Q: What does PET-OMAD-S (machine-learned potential) give for Hf2Ir2BiSb (space group P-4m2, tetragonal)?
A: The shear modulus (Hill average) is 54.13 GPa, the Young's modulus (Hill average) is 145.3 GPa, the elastic constant C11 is 233.2 GPa, the elastic constant C12 is 113.0 GPa, the elastic constant C13 is 119.5 GPa and the elastic constant C33 is 213.3 GPa.

Task: estimate the HISS result for ZrTiMoPd (space group F-43m).
Answer: density of states within about 0.2 eV of the Fermi level 0.331 states/eV per atom and mean Fermi velocity 4.545 10⁵ m/s

Measurements on unstrained ZnSiAs2 (chalcopyrite, I-42d) find a density of 4.69 g/cm³ (pycnometric).
Q: What does r2SCAN give for ZnSiAs2 (space group R3m, rhombohedral) (biaxially strained by -2% in the (11-20) plane)?
A: The lattice constant c is 18.89 Å, the density is 4.751 g/cm³, the mean distance to the nearest neighbour is 2.334 Å, the shortest distance from Si to its first shell of neighbours is 2.268 Å, the longest distance from Si to its first shell of neighbours is 2.484 Å and the strain normal to the (11-20) plane is 1.641 %.

Task: estimate the LDA result for HgGeTe (space group P3m1, trigonal).
Answer: density of states within about 0.4 eV of the Fermi level 0.211 states/eV per atom

Q: What does SG4 give for SnPbTe2 (space group P4/mmm)?
A: The energy of mixing from PbTe and SnTe in the Fm-3m structure is 8.088 meV/atom.

Q: What does PBEsol give for Cs2ZnCl3F2 (space group Amm2, orthorhombic)?
A: The density of states within about 0.4 eV of the Fermi level is 1.039 states/eV per atom and the highest zone-centre vibration of the computed cell is 395.9 cm⁻¹.

As measured, TaP (I41md) has a band gap of 0 eV (metallic, no gap).
Q: What does AM05 give for TaP (space group I41md)?
A: The computed band gap is 0.00 eV.

Task: estimate the mBEEF result for BaCaBiSbO6 (space group R3, rhombohedral).
Answer: hole mass (harmonic mean over directions) 1.215 m_e and energy of mixing from Ca2BiSbO6 and Ba2BiSbO6 in the R-3 structure 19.75 meV/atom

Task: estimate the r2SCAN+D4+SOC result for Sr4CdHgAs4 (space group Cm, monoclinic) (remark: doubtful: it includes the strain energy of another functional's geometry).
Answer: energy of mixing from Sr2CdAs2 and Sr2HgAs2 in the Cmc21 structure 0.122 meV/atom

Q: What does PBEsol give for HfMn3CuZn (space group R3m, rhombohedral)?
A: The computed band gap is 0.00 eV.

Q: What does LDA give for Ti2GeN (space group R-3m, rhombohedral)?
A: The density of states within about 0.2 eV of the Fermi level is 0.606 states/eV per atom and the mean Fermi velocity is 4.157 10⁵ m/s.

Q: What does HSE06 give for TaV3Rh4 (space group I4/mmm, tetragonal)?
A: The formation energy is -0.49 eV/atom.